Computed values

CdV4O10 [P-1] | r²SCAN+U | shear elastic modulus 42 GPa | elastic modulus (E) 110 GPa
FeGe₂ [I4/mcm, No. 140] | r²SCAN | degree of elongation of the equilibrium particle shape 1 | flatness of the minimum-surface-energy crystal shape 1.16 | area-averaged γ of the equilibrium crystal shape (ECS) 1.08 J/m2 | formation energy at a particle size of 5 nm 0.223 eV per atom
fluorite-type HgF₂, V_F⁰ defect, F-rich | r²SCAN+rVV10 | defect formation enthalpy ΔH_f 2.03 eV
ordered HgSe₀.₂₅S₀.₇₅ [P4̄3m, No. 215] | r²SCAN | volume 26.9 Å³ per atom
CdAlSbS [Cc] | HSE06 | calculated band gap 1.63 eV
Zn₂MgS₃ [Cmc2₁, No. 36] | DD-RSH-CAM with spin-orbit coupling | calculated smallest vertical gap relative to the band gap E_g, both from DD-RSH-CAM 0.00 eV
ordered AlSb₀.₁₂₅As₀.₈₇₅ [F4̄3m, No. 216] | r²SCAN | volume 23.6 Å³ per atom
OsV₃Ta₂(0001) [P6₃/mmc, No. 194], sites: 2 | RPA, on RPBE's structures | CO adsorption energy E_ads calculated within the random-phase approximation (RPA) -2.75 eV
Ta3Al [Cmcm], (001) surface | r²SCAN (remark: on (001), with the saddle 0.49 eV below the gas) | dissociative adsorption barrier of gas-phase H₂O (r2SCAN) 0.00 eV
Zr₂HfN₄ [Cmcm, No. 63] | r²SCAN | density ρ 8.14 g cm⁻³ | E_hull (compound itself excluded from the hull) 59 meV per atom | cohesion energy 7.04 eV per atom
Cu₃Sc(100) [I4/mmm, No. 139], slab: large | r²SCAN | ΔE_F* (r2SCAN) -2.603 eV
Ag2CuAsO4 [P1], Mo on Ag's site | the study of a defect (r²SCAN, against HSE06's band edges) | formation energy of the defect with the Fermi level at mid-gap, under growth conditions that favour it 3.35 eV
Co₃TlS₃ [R3̄, No. 148], spin-paired calculation | r²SCAN | volume 18.5 Å³ per atom
In₅IrSc(101) [P4/mmm, No. 123] | r²SCAN | vacuum work function 3.63 eV
In₃Sc₁₀Te₃ [P6̄2m, No. 189] | r²SCAN+rVV10 | formation energy per atom -0.76 eV per atom
Sb₂S₃ [Pnma, No. 62] | HSE06+D3 | formation energy per atom -0.30 eV per atom [measured: formation enthalpy -36 kcal/mol (298 K)]
Zn2InSbO6 [R3] | r²SCAN | calculated direct band gap 1.94 eV
CdSb₂ [I4₁22, No. 98] | r²SCAN+rVV10 | formation energy per atom -0.04 eV per atom
TlAsO₂ [Pbcm, No. 57] | r²SCAN | volume 18.9 Å³ per atom
Zr₂O [P312, No. 149] | PBEsol | volume 15.6 Å³ per atom
GaNiHf(112̄1) [P6̄2m, No. 189] | RPBE | CO adsorption energy (RPBE) -1.61 eV
orthorhombic antiperovskite Ca₃SiO [Pnma, No. 62] | HSE06 | calculated band gap 0.63 eV [measured: band gap 0.87 eV (powder, diffuse reflectance)]
TlTeF5 [Pnma], (100) surface | r²SCAN+rVV10 | E_surf 0.19 J/m2
Na₁₂Co₄SiO₂₈C₄P₃ [P1, No. 1] | r²SCAN+U | density ρ 3.12 g cm⁻³ | E_hull (compound itself excluded from the hull) 16 meV per atom